1. cubic perovskite barium zirconate: DFT (PBEsol) polycrystalline shear modulus in the Voigt-Reuss-Hill approximation 98.28 GPa, Young's modulus (Voigt–Reuss–Hill average) 245.6 GPa, elastic constant C12 82.29 GPa, elastic constant C44 85.14 GPa, polycrystalline shear wave velocity 3.957 km s⁻¹; vs measured: shear modulus 97.2 GPa (polycrystal, 96% dense, 298 K), Young's modulus 243 GPa
2. Ag3Pt (Pm-3m): PET-OMat-S (machine-learned potential) polycrystalline shear modulus in the Voigt-Reuss-Hill approximation 35.87 GPa, Young's modulus (Voigt–Reuss–Hill average) 97.97 GPa, elastic constant C11 148.0 GPa, elastic constant C12 108.2 GPa, elastic constant C44 53.24 GPa, νH 0.366
3. In5ScN6 (#8): GFN1-xTB (tight binding) polycrystalline shear modulus in the Voigt-Reuss-Hill approximation 30.35 GPa, Young's modulus (Voigt–Reuss–Hill average) 80.26 GPa
4. WTi3Si4 (#6): PET-OMat-S (machine-learned potential) polycrystalline shear modulus in the Voigt-Reuss-Hill approximation 96.69 GPa, Young's modulus (Voigt–Reuss–Hill average) 242.3 GPa
5. AuCu3Sn4 (#51): PET-MAD-S 1.6 (machine-learned potential) polycrystalline shear modulus in the Voigt-Reuss-Hill approximation 27.49 GPa, Young's modulus (Voigt–Reuss–Hill average) 74.18 GPa, νH 0.349, longitudinal sound velocity vl (polycrystalline) 3.629 km s⁻¹, polycrystalline shear wave velocity 1.747 km s⁻¹, Debye temperature from elastic wave velocities 215.9 K
6. PbCdSSe (Pmm2): PET-OMat-S (machine-learned potential) polycrystalline shear modulus in the Voigt-Reuss-Hill approximation 15.27 GPa, Young's modulus (Voigt–Reuss–Hill average) 38.92 GPa
7. YSc4N5 (I4/mmm): PET-OMat-S (machine-learned potential) polycrystalline shear modulus in the Voigt-Reuss-Hill approximation 140.3 GPa, Young's modulus (Voigt–Reuss–Hill average) 334.6 GPa, elastic constant C11 372.6 GPa, elastic constant C12 76.40 GPa, elastic constant C13 93.47 GPa, elastic constant C33 362.2 GPa
8. AlNbO4 (aluminum niobate) (#88): MACE-MPA-0 (machine-learned potential) polycrystalline shear modulus in the Voigt-Reuss-Hill approximation 40.54 GPa, Young's modulus (Voigt–Reuss–Hill average) 113.1 GPa, νH 0.394, longitudinal sound velocity vl (polycrystalline) 6.797 km s⁻¹, polycrystalline shear wave velocity 2.839 km s⁻¹, Debye temperature from elastic wave velocities 442.1 K
9. Ti3Mo3Co7 (#160): EAM (force field) polycrystalline shear modulus in the Voigt-Reuss-Hill approximation 67.35 GPa, Young's modulus (Voigt–Reuss–Hill average) 177.6 GPa, elastic constant C11 290.3 GPa, elastic constant C12 126.0 GPa, elastic constant C13 97.84 GPa, elastic constant C33 249.8 GPa
10. AlIn3Bi4 (P-43m): DFT (PBEsol) (remark: doubtful) polycrystalline shear modulus in the Voigt-Reuss-Hill approximation 12.39 GPa, Young's modulus (Voigt–Reuss–Hill average) 33.36 GPa, elastic constant C11 50.85 GPa, elastic constant C12 28.98 GPa, elastic constant C44 13.46 GPa, νH 0.347
11. Sc3InN4 (C2/m): DFT (PBEsol) polycrystalline shear modulus in the Voigt-Reuss-Hill approximation 134.8 GPa, Young's modulus (Voigt–Reuss–Hill average) 331.3 GPa, νH 0.229, longitudinal sound velocity vl (polycrystalline) 8.350 km s⁻¹, polycrystalline shear wave velocity 4.953 km s⁻¹
12. TiMoRu3Co3 (#115): MACE-MPA-0 (machine-learned potential) polycrystalline shear modulus in the Voigt-Reuss-Hill approximation 101.8 GPa, Young's modulus (Voigt–Reuss–Hill average) 265.6 GPa, elastic constant C11 316.4 GPa, elastic constant C12 175.3 GPa, elastic constant C13 184.0 GPa, elastic constant C33 324.1 GPa
13. MgCo2O4 (magnesium cobaltite) (#59): DFT (PBE) polycrystalline shear modulus in the Voigt-Reuss-Hill approximation 42.82 GPa, Young's modulus (Voigt–Reuss–Hill average) 117.8 GPa, νH 0.375, longitudinal sound velocity vl (polycrystalline) 6.543 km s⁻¹, polycrystalline shear wave velocity 2.926 km s⁻¹
14. Al2NP (P3m1): r2SCAN meta-GGA polycrystalline shear modulus in the Voigt-Reuss-Hill approximation 67.81 GPa, Young's modulus (Voigt–Reuss–Hill average) 171.7 GPa, elastic constant C11 209.1 GPa, elastic constant C12 75.29 GPa, elastic constant C13 64.78 GPa, elastic constant C33 276.9 GPa
15. Mg3Cd3S5Se (#156): SevenNet-l3i5 (machine-learned potential) polycrystalline shear modulus in the Voigt-Reuss-Hill approximation 16.43 GPa, Young's modulus (Voigt–Reuss–Hill average) 44.56 GPa, elastic constant C11 75.26 GPa, elastic constant C12 43.49 GPa, elastic constant C13 36.48 GPa, elastic constant C33 82.35 GPa
16. HfWZr2Si4 (#6): PET-OMat-S (machine-learned potential) polycrystalline shear modulus in the Voigt-Reuss-Hill approximation 97.66 GPa, Young's modulus (Voigt–Reuss–Hill average) 242.9 GPa, νH 0.243, longitudinal sound velocity vl (polycrystalline) 5.918 km s⁻¹, polycrystalline shear wave velocity 3.446 km s⁻¹, Debye temperature from elastic wave velocities 446.3 K
17. CsCl-type iron monoaluminide: EAM (force field) polycrystalline shear modulus in the Voigt-Reuss-Hill approximation 38.48 GPa, Young's modulus (Voigt–Reuss–Hill average) 99.44 GPa, elastic constant C11 103.9 GPa, elastic constant C12 67.58 GPa, elastic constant C44 63.33 GPa; vs measured: Young's modulus 261 GPa (B2)
18. La3Pb (Pm-3m): PET-OMat-S (machine-learned potential) polycrystalline shear modulus in the Voigt-Reuss-Hill approximation 18.44 GPa, Young's modulus (Voigt–Reuss–Hill average) 47.94 GPa, elastic constant C11 54.98 GPa, elastic constant C12 32.30 GPa, elastic constant C44 25.56 GPa, νH 0.300
19. ordered In0.5Ga0.5P (#156): PET-OMat-S (machine-learned potential) polycrystalline shear modulus in the Voigt-Reuss-Hill approximation 37.24 GPa, Young's modulus (Voigt–Reuss–Hill average) 93.87 GPa, elastic constant C11 116.3 GPa, elastic constant C12 45.33 GPa, elastic constant C13 29.60 GPa, elastic constant C33 146.9 GPa
20. LiMgPt4 (P-6): MACE-MPA-0 (machine-learned potential) polycrystalline shear modulus in the Voigt-Reuss-Hill approximation 50.71 GPa, Young's modulus (Voigt–Reuss–Hill average) 137.1 GPa, elastic constant C11 262.3 GPa, elastic constant C12 133.5 GPa, elastic constant C13 94.60 GPa, elastic constant C33 229.2 GPa
21. rhombohedral graphite (carbon), starting from R-3m structure 1: DFT-LDA polycrystalline shear modulus in the Voigt-Reuss-Hill approximation 123.8 GPa, Young's modulus (Voigt–Reuss–Hill average) 300.1 GPa, elastic constant C11 1138 GPa, elastic constant C12 224.7 GPa, elastic constant C13 -3.31 GPa, elastic constant C33 43.76 GPa; vs measured: C (diamond, Fd-3m): shear modulus 535.7 GPa (isotropic polycrystal average), Young's modulus 1141 GPa (natural diamond)
22. ordered Sn0.5Si0.5O2 (#3): MACE-MPA-0 (machine-learned potential) polycrystalline shear modulus in the Voigt-Reuss-Hill approximation 19.11 GPa, Young's modulus (Voigt–Reuss–Hill average) 48.45 GPa
23. zinc-blende magnesium sulfide: DFT (PBE) polycrystalline shear modulus in the Voigt-Reuss-Hill approximation 18.71 GPa, Young's modulus (Voigt–Reuss–Hill average) 50.41 GPa, elastic constant C11 68.75 GPa, elastic constant C12 48.11 GPa, elastic constant C44 27.85 GPa
24. LiBiS2 (#166): PET-OMat-S (machine-learned potential) polycrystalline shear modulus in the Voigt-Reuss-Hill approximation 22.75 GPa, Young's modulus (Voigt–Reuss–Hill average) 58.09 GPa, elastic constant C11 86.32 GPa, elastic constant C12 31.43 GPa, elastic constant C13 23.65 GPa, elastic constant C33 65.50 GPa
25. TaN (tantalum nitride) (#187), at the lattice parameters of WN: PET-MAD-S 1.6 (machine-learned potential) polycrystalline shear modulus in the Voigt-Reuss-Hill approximation 267.3 GPa, Young's modulus (Voigt–Reuss–Hill average) 639.5 GPa, elastic constant C11 717.9 GPa, elastic constant C12 217.2 GPa, elastic constant C13 121.5 GPa, elastic constant C33 801.7 GPa; vs measured: unstrained TaN (hexagonal): Young's modulus 590 GPa
26. PbSnBr4 (#166): rev-vdW-DF2 polycrystalline shear modulus in the Voigt-Reuss-Hill approximation 7.02 GPa, Young's modulus (Voigt–Reuss–Hill average) 18.32 GPa, elastic constant C11 29.25 GPa, elastic constant C12 12.18 GPa, elastic constant C13 11.11 GPa
27. YGa2Al3N6 (#8): MACE-MPA-0 (machine-learned potential) polycrystalline shear modulus in the Voigt-Reuss-Hill approximation 83.78 GPa, Young's modulus (Voigt–Reuss–Hill average) 213.3 GPa
28. YCu2GaO4 (P-3m1): DFT (PBEsol) polycrystalline shear modulus in the Voigt-Reuss-Hill approximation 35.15 GPa, Young's modulus (Voigt–Reuss–Hill average) 96.93 GPa, elastic constant C11 166.2 GPa, elastic constant C12 85.87 GPa, elastic constant C13 103.5 GPa
29. YScAlN3 (#156): PET-OMat-S (machine-learned potential) polycrystalline shear modulus in the Voigt-Reuss-Hill approximation 105.7 GPa, Young's modulus (Voigt–Reuss–Hill average) 266.5 GPa, elastic constant C11 342.2 GPa, elastic constant C12 127.2 GPa, elastic constant C13 82.78 GPa, elastic constant C33 400.4 GPa
30. ordered InAs0.5Sb0.5 (#115): vdW-DF-cx (remark: doubtful) polycrystalline shear modulus in the Voigt-Reuss-Hill approximation 20.43 GPa, Young's modulus (Voigt–Reuss–Hill average) 53.50 GPa, elastic constant C11 76.56 GPa, elastic constant C12 26.77 GPa, elastic constant C13 37.07 GPa, elastic constant C33 66.38 GPa
31. Na3Sb (sodium antimonide) (#194), at the lattice parameters of Na3As: DFT (PBEsol) polycrystalline shear modulus in the Voigt-Reuss-Hill approximation 18.23 GPa, Young's modulus (Voigt–Reuss–Hill average) 47.11 GPa, elastic constant C11 74.52 GPa, elastic constant C12 30.71 GPa, elastic constant C13 13.27 GPa
32. cubic chromium nitride: MACE-MPA-0 (machine-learned potential) (remark: not the ground state) polycrystalline shear modulus in the Voigt-Reuss-Hill approximation 37.58 GPa, Young's modulus (Voigt–Reuss–Hill average) 103.8 GPa, elastic constant C11 320.2 GPa, elastic constant C12 58.19 GPa, elastic constant C44 10.42 GPa, νH 0.381; vs measured: Young's modulus 400 GPa (B1-NaCl); CrN (Fm-3m): C11 540 GPa (film, X-ray diffraction strain analysis of a polycrystalline coating), Poisson's ratio 0.22 (film)